Crystal & Space group & Case & experimental value & Functional & Remark & Volume [Å3/atom] \\
\hline
SnNi6GeSi & P-6, No. 174 & - & - & MACE-MPA-0 (machine-learned potential) & - & 12.8 \\
Ti3Ba4O10 & Cmce, No. 64 & P = 6 GPa & - & GGA-PBEsol & - & 13.1 \\
Fe2Zr2AsI & R3m, No. 160 & - & - & GGA-PBE & - & 17.9 \\
ordered Mg0.5Zn0.5O & Pm, No. 6 & +2% (010) biaxial strain & - & rigid-ion Morse (force field) & - & 12.0 \\
AlMgTi6C2 & P4/mmm, No. 123 & - & - & MACE-MPA-0 (machine-learned potential) & - & 14.8 \\
GeTi2O6 & C2 & - & - & GGA-PBEsol & doubtful & 17.1 \\
ordered Hf0.5Zr0.5Mo2 & F-43m, No. 216 & - & - & GGA-PBE & - & 18.2 \\
ordered In0.75Al0.25 & P4/mmm, No. 123 & - & - & GGA-PBE & - & 24.9 \\
MnVPb3O8 & R3m, No. 160 & - & - & SevenNet-0 (machine-learned potential) & - & 15.3 \\
WO3 & Cmcm, No. 63 & +0.8% (010) biaxial strain & unstrained WO3 (P21/c): volume = 13.24 Å³/atom (diffraction) & PET-OMAD-S (machine-learned potential) & - & 14.1 \\
Ga2ZnAs2 & Cmmm, No. 65 & - & - & PET-OMat-S (machine-learned potential) & - & 19.8 \\
Nb3MoO8 & Cmmm & -3% biaxial strain in the (100) plane & - & r2SCAN meta-GGA & - & 11.2 \\
Ni4CoSi10 & R-3m, No. 166 & -0.75% axial strain in the [0001] direction & - & GGA-PBEsol & - & 12.8 \\
ordered In0.5Ga0.5AlO3 & R3, No. 146 & -2.4% (10-10) biaxial strain & - & MACE-MPA-0 (machine-learned potential) & - & 9.8 \\
Ti2CN & P4/mmm & at 8 GPa & - & GFN1-xTB (tight binding) & - & 9.2 \\
ordered Ga0.5Al0.5N & P3m1, No. 156 & -2% (0001) biaxial strain & - & PET-OMat-S (machine-learned potential) & - & 10.8 \\